compound; symmetry; case; lab value; functional; remark; calculated band-gap energy [eV]
Be3MgSeTe3; No. 160; -2.4% [0001] uniaxial strain, lateral dimensions fixed; -; RS-DDH; -; 2.48
ordered Zr0.5Ti0.5Te2; No. 12; at p = 1 GPa; -; r2SCAN+D3(BJ); -; 0.00
ScRhPtAu; No. 47; -; -; HISS; -; 0.00
MnNi2; No. 12; -; -; r2SCAN+rVV10; not the ground state; 0.00
ordered Sn0.25Si0.5Ge0.25; No. 8; -; -; HSE06; -; 0.74
ordered Ba0.5Sr0.5Mg2Ag3; No. 191; -; -; HSE12s; -; 0.00
BaBi2O4; No. 12; at p = 1.5 GPa; -; r2SCAN+D3(BJ); -; 3.00
ordered Ge0.25Si0.75; No. 115; +0.8% [100] uniaxial strain; -; GFN1-xTB (tight binding); -; 0.39
ordered Ga0.5In0.5Bi; No. 160; -; -; r2SCAN; -; 0.00
MgFeO4; Pnc2; on the lattice of MgRuO4; -; HSE06; doubtful: it relaxed to a cell whose proportions differ from the given one's by over 8%; 1.35
M'-type yttrium tantalate; -; -; optical gap 5.1 eV (at an unstated temperature, from absorption and luminescence, on a powder); TASK; -; 5.18
Pb3MgSe4; No. 166; -; -; HSE06; -; 0.67
Ag5Sn; No. 189; biaxially strained by -1% in the (0001) plane; -; r2SCAN; -; 0.00
Rb2CaCdF6; No. 225; -; -; PBEsol0; -; 7.78
ordered Hg0.4Zn0.6S0.4Te0.6; No. 44; -1% [100] uniaxial strain; -; HSE12+SOC; -; 0.78
yttrium fluoroselenide; No. 129; -; -; CAM-B3LYP; -; 4.75
ordered AlSb0.75As0.25; No. 166; at p = 3 GPa; -; r2SCAN; -; 0.00
SrCaS2O8; R-3; -; -; PBEsol; -; 6.10
ordered W0.2Mo0.8; No. 166; -; -; HSE06; -; 0.00
Ca5B3O9F; No. 8; -0.75% [010] uniaxial strain; -; LDA; -; 4.13
ZrCuSiAs-type LaZnAsO; -; -; band gap 1.5 eV (tetragonal ZrCuSiAs-type, quoted from earlier work); rMGGAC; -; 1.40
CdMgSTe; Pmm2; -; -; PBEsol; -; 1.08
ordered GaP0.6As0.4; No. 119; -; GaP0.6As0.4 (alloy, F-43m): band gap 2.1 eV (300 K); r2SCAN+rVV10; -; 1.61
ZrZn3; Pm-3m; -; -; r2SCAN; -; 0.00